At the DFT (LDA) level, Ba2PdO3 (Immm) (-1.5% biaxial strain in the (001) plane) shows a density of electronic states g(E) within roughly 0.2 eV on either side of the Fermi level of 0.154 states/eV per atom, a strain energy E$_s$ of 5.989 meV/atom and a half-trace of the in-plane stress tensor (compression negative) of -3.994 GPa.
According to MS2, ZrHf$_2$SiO$_8$ (P2, #3) has a mean atomic volume of 11 Å3/atom.
According to DFT-PBEsol, alpha′-NaV$_2$O$_5$ has an enthalpy of formation of -2.4 eV/atom.
At the PBE+U level, K$_4$Zr$_3$V$_2$O$_{12}$ (P$\bar{3}$m1, #164) shows an enthalpy of formation of -2.9 eV/atom.
According to BLYP, rhombohedral lanthanum oxyfluoride (R$\bar{3}$m, #166) has a calculated minimum direct band gap of 4.226 eV.
At the EAM (force field) level, TaMo (Cmmm, #65) (+1.5% biaxial strain in the (100) plane) shows a strain energy E$_s$ of 7.584 meV/atom and a half-trace of the in-plane stress tensor (compression negative) of 4.838 GPa.
According to DFT-r2SCAN, K$_2$CaSiO$_4$ (I$\bar{4}$2m, #121) has a crystallographic density D$_x$ of 2.685 g/cm³, a ⟨d$_{NN}$⟩ of 1.976 Å, a cell length a of 6.633 Å, a c of 5.915 Å and a mean bond length between the K site and its 4 nearest neighbours of 2.609 Å.
At the LAK level, TiHfCN (P4/mmm) shows a calculated E$_g$ of 0.0 eV.
Experimentally, ZrSiO4 (I41/amd) has a volume of 10.95 Å³/atom (diffraction). At the MACE-MPA-0 (machine-learned potential) level, zirconium silicate (Cmmm, #65) shows a mean atomic volume of 11 Å3/atom.
According to DFT-PBE, Pr2Fe4Ge5 (Ibam) has a mean atomic volume of 18 Å3/atom.
At the optB88-vdW level, ScSbSe2Te (R3m) shows a mean atomic volume of 28 Å3/atom.
At the DFT-PBEsol level, NiCdGa$_4$Bi$_4$ (C222, #21) (at 3 GPa) shows a cell length a of 6.402 Å, a unit-cell edge length b of 11.46 Å, a c of 6.213 Å, a crystallographic density D$_x$ of 9.371 g/cm³, a ⟨d$_{NN}$⟩ of 2.677 Å and a min. Ni–1NN distance of 2.591 Å.
According to DFT (LDA), NaLiAs$_2$Se$_4$ (Cm, #8) has a calculated minimum direct band gap of 0.567 eV.
At the HSE06@PBE level, a sheet of HfNBr shows a calculated E$_g$ of 3.3 eV.
In the lab, unstrained Si3N4 (amorphous) shows a band gap of 5.0 eV (298 K). At the AM05 level, β-silicon nitride (+2.25% uniaxial strain along [0001], other dimensions held) shows a calculated E$_g$ of 3.7 eV.
At the MACE-MPA-0 (machine-learned potential) level, Sc$_2$TaNbO$_8$ (C2, #5) shows a mean atomic volume of 11 Å3/atom.
At the PET-OMat-S (machine-learned potential) level, Co3Fe (Pm-3m) (remark: without LO-TO splitting) shows a highest optical phonon frequency at Γ of 284 cm^-1.
In the lab, In2S3 (R-3c) shows a volume of 21.83 Å³/atom (diffraction). According to revPBE+D3, ε-indium(III) sulfide has a mean atomic volume of 22 Å3/atom.
According to PBE+U, ZnSiN2 (P21/c) (-0.5% biaxial strain in the (001) plane) has a m$_e$* of 0.32 m₀.
At the PBE+U level, Sr3Eu2Rh14B10 (Fmmm) shows a mean atomic volume of 14 Å3/atom.
According to DFT-PBEsol, Bi$_5$As$_3$ (R3m, #160) (on the lattice of Sb5As3) (remark: doubtful) has a density of electronic states g(E) within roughly 0.2 eV on either side of the Fermi level of 0.127 states/eV per atom.
At the SevenNet-l3i5+D3(BJ) (machine-learned potential) level, LuScO$_2$Br$_2$ (P4mm, #99) (-3.6% biaxial strain in the (001) plane, other dimensions held) shows a frequency of the lowest Γ-point optical mode (negative values denote imaginary frequencies) of 68.14 cm^-1.
According to DFT (LDA), TiTaCr$_2$C$_2$ (P4mm, #99) (remark: doubtful: it includes the strain energy of another functional's geometry) has an enthalpy of formation of -0.5 eV/atom.
At the RPBE level, CoNiGeSi (P2$_1$, #4) (-1.5% biaxial strain in the (010) plane) shows a calculated E$_g$ of 0.0 eV.